Computed values

Compound; Space group; System; Theory; Remark; Result; measured
Ag7Au; C2/m; -; HSE06; -; mean atomic volume 18 A^3/atom; -
NbWMoS6; P3m1; -1.5% uniaxial strain along [11-20]; GFN1-xTB (tight binding); doubtful: it relaxed to a cell whose proportions differ from the given one's by over 8%; "electronic DOS in a window of about ±0.2 eV centered on the Fermi energy 0.485 states/eV per atom; strain energy per atom 1.674 meV/atom; uniaxial stress (tension positive) -2.298 GPa"; -
Bi₂OS₂; P4/nmm; -; HSE06+D3(BJ); -; "calculated min. direct gap 1.220 eV; hole conductivity effective mass (directional harmonic mean) 0.151 m₀; isotropic shear modulus μ (Hill approximation) 35.80 GPa; E_VRH 93.12 GPa; elastic constant C11 159.3 GPa; elastic constant C12 87.14 GPa"; band gap 0.99 eV (tetragonal layered, CeOBiS2 type, powder, diffuse reflectance)
Ni4AuAl3; P4/mmm; -; PBEsol+DMFT; -; "long-time d-shell moment in the paramagnet (maximum over sites) 0.065 Bohr magnetons; maximum equal-time d-shell moment 0.946 Bohr magnetons; mass enhancement m*/m 1.234"; -
Sc₂O; P3̄m1; -; r2SCAN; -; bulk modulus B_0 112 GPa; -
alpha-CF₄; -; (001) in-plane biaxial strain of +1%; G0W0+BSE; -; "exciton binding energy (lowest direct state) 3.628 eV; photon energy of the first optically allowed exciton resonance 12.02 eV; BSE refractive index at 589 nm 1.294"; -
ZrTeSe₄; C2/m; biaxially strained by +3% in the (100) plane, cell otherwise fixed; r2SCAN+D3(BJ); -; "hole conductivity effective mass (directional harmonic mean) 0.183 m₀; strain energy per atom 17.92 meV/atom; average in-plane stress (σ_xx + σ_yy)/2 (tensile > 0) 3.415 GPa"; -
Fe₆GaAl; P4/mmm; -; r2SCAN; -; mean atomic volume 12 A^3/atom; -
Ir₂Pt₂Ni₃Al₇; P4/mmm; -; HSE06; -; calculated band gap 0.0 eV; -
BiTe; Fm3̄m; -; rSCAN; -; mean atomic volume 34 A^3/atom; volume 33.85 Å³/atom (diffraction)
NbFe₂Pd₈; C2/m; -; HSE06; -; "electronic DOS in a window of about ±0.4 eV centered on the Fermi energy 0.400 states/eV per atom; spin polarisation in the vicinity of the Fermi level -11.46 %; maximum spin magnetic moment on a single atom 3.546 Bohr magnetons"; -
Zr₂CoNiSi₂; C2/m; +1.5% [100] uniaxial strain; PET-OMat-S (machine-learned potential); -; mean atomic volume 15 A^3/atom; -
C₄N₅S₃; P1̄; -; HSE12; -; calculated band gap 0.0 eV; -
MgLi₂PbS₄; I4̄2m; -; r2SCAN; -; "isotropic shear modulus μ (Hill approximation) 16.45 GPa; E_VRH 43.29 GPa; elastic constant C11 54.07 GPa; elastic constant C12 38.81 GPa; elastic constant C13 30.93 GPa"; -
hcp Ni; P63/mmc; -; r2SCAN; -; total magnetic moment per atom 0.7 μB per atom; Ni (fcc, Fm-3m): saturation moment per atom 0.604 μB
PbHgSe₂; P4/mmm; -; r2SCAN; -; "cell parameter a 4.061 Å; c-axis length 13.11 Å; D_calc 8.692 g/cm³; mean NN distance 2.912 Å"; -